MoGe (space group P-6m2) by DFT-PBEsol => bulk resistivity × MFP, basal plane 24.23 10⁻¹⁶ Ω m², ρ0λ along c 13.29 10⁻¹⁶ Ω m²
tetragonal CsO2, biaxially strained by +2% in the (110) plane by DFT-PBEsol => atomic volume 23.0 Å^3/atom [experiment: unstrained CsO2 (I4/mmm): volume = 24.55 Å³/atom (diffraction)]
PbSnTe2 (space group R-3m, #166) by DFT-PBEsol => theoretical density 7.474 g/cm3, average distance from each atom to its closest neighbor 3.167 Å, a-axis length 4.500 Å, length of lattice vector c 22.09 Å, mean Te-site bond distance (CN = 6) 3.184 Å
ordered Li2Se0.5S0.5 (space group R-3m, #166), 1/1 superlattice by DFT-PBEsol => average high-frequency dielectric constant 4.212, mean phonon thermal conductivity κph at a temperature of 300 K 8.008 W m-1 K-1, κL (⊥ c, 300 K) 8.684 W m-1 K-1, c-axis phonon thermal conductivity κph at T = 300 K 6.656 W m-1 K-1, average κL at 300 K (isotopically pure) 8.441 W m-1 K-1, long-wavelength index of refraction (isotropic average) 2.052
ordered Hf0.5Zr0.5C (space group I41/amd, #141) by DFT-PBEsol => DOS within ~0.2 eV of EF 0.140 states/eV per atom
TaVW2 (space group P4/mmm) by MACE-MPA-0 (machine-learned potential) (remark: without LO-TO splitting) => highest-frequency Γ mode without LO–TO splitting 237 cm-1
CsCl-type LaZn (space group Pm-3m, #221) by DFT-r2SCAN => theoretical density 6.408 g/cm3, average distance from each atom to its closest neighbor 3.252 Å, a-axis length 3.755 Å, mean La-site bond distance (CN = 8) 3.252 Å [experiment: a = 3.75 Å (B2 (CsCl type))]
ScYAlN3 (space group P3m1) by DFT-r2SCAN => harmonic average of the effective mass of holes over crystal directions 0.432 m₀, isotropic shear modulus μ (Hill approximation) 122.2 GPa, Young's modulus (Voigt–Reuss–Hill average) 305.9 GPa, stiffness matrix element C11 375.4 GPa, stiffness matrix element C12 137.0 GPa